Q: What does HSE06@PBE give for GeSi₂(100) surface in Imm2 (7.8 Å film with H-terminated surfaces)?
A: The EA is 3.1 eV.

Task: estimate the PBE+D3(BJ) result for the (100) surface of InAl2P3 in Cmc21 (12.0 Å film).
Answer: EA 3.9 eV

Q: What does DFT (PBEsol) give for LiSbO₃(112̄0) surface in R3̄ (film 5.2 angstroms in thickness)?
A: The EA is 5.0 eV.

Q: What does DFT (PBEsol) give for rock-salt RbCl(001) surface (film 16.3 angstroms in thickness)?
A: The EA is 1.3 eV.
In experiments on RbCl (Fm-3m), the electron affinity is 0.5 eV (film, photoelectric yield with synchrotron radiation).

Task: estimate the PBE+D3(BJ) result for the (110) surface of Sr2SeS in P4/mmm (12.4 Å film).
Answer: EA 2.1 eV

Q: What does DFT (PBEsol) give for a nanosheet of Mo₂WSe₃Te₃ (remark: doubtful)?
A: The EA is 4.1 eV.

Q: What does DFT (PBEsol) give for In₂AlAs₂Sb(112̄0) surface in P3m1 (film 4.3 angstroms in thickness)?
A: The EA is 3.7 eV.

Q: What does DFT (PBEsol) give for ordered LiTa₀.₅Nb₀.₅O₃(112̄0) surface in R3̄ (film 5.2 angstroms in thickness)?
A: The EA is 3.5 eV.

Q: What does DFT (PBE) give for 2H-AlP(112̄0) surface (film 15.5 angstroms in thickness)?
A: The EA is 3.8 eV.

Q: What does DFT (PBEsol) give for NaH(110) surface in Fm3̄m (film 11.9 angstroms in thickness)?
A: The EA is 1.3 eV.

Task: estimate the vdW-DF-C09 result for cubic BP(110) surface (film 11.3 angstroms in thickness).
Answer: EA 5.3 eV

Task: estimate the PBE0@PBE result for NaBiSSe(100) surface in Pmn2₁ (film 4.2 angstroms in thickness).
Answer: EA 2.5 eV

Q: What does DFT (PBE) give for diamond-cubic Ge(111) surface (16.6 Å film with H-terminated surfaces)?
A: The EA is 4.2 eV.

Q: What does DFT (PBE) give for In₃P₂Sb(100) surface in I4̄m2 (film 8.6 angstroms in thickness)?
A: The EA is 4.0 eV.

Task: estimate the HSEsol result for a nanosheet of CuSbPCl in P3m1 (1-layer-thick film) (remark: doubtful).
Answer: EA 5.7 eV

Q: What does revPBE+D3(BJ) give for a nanosheet of ordered InSe₀.₅S₀.₅ in P3m1 (N = 3 layers) (remark: doubtful)?
A: The EA is 4.6 eV.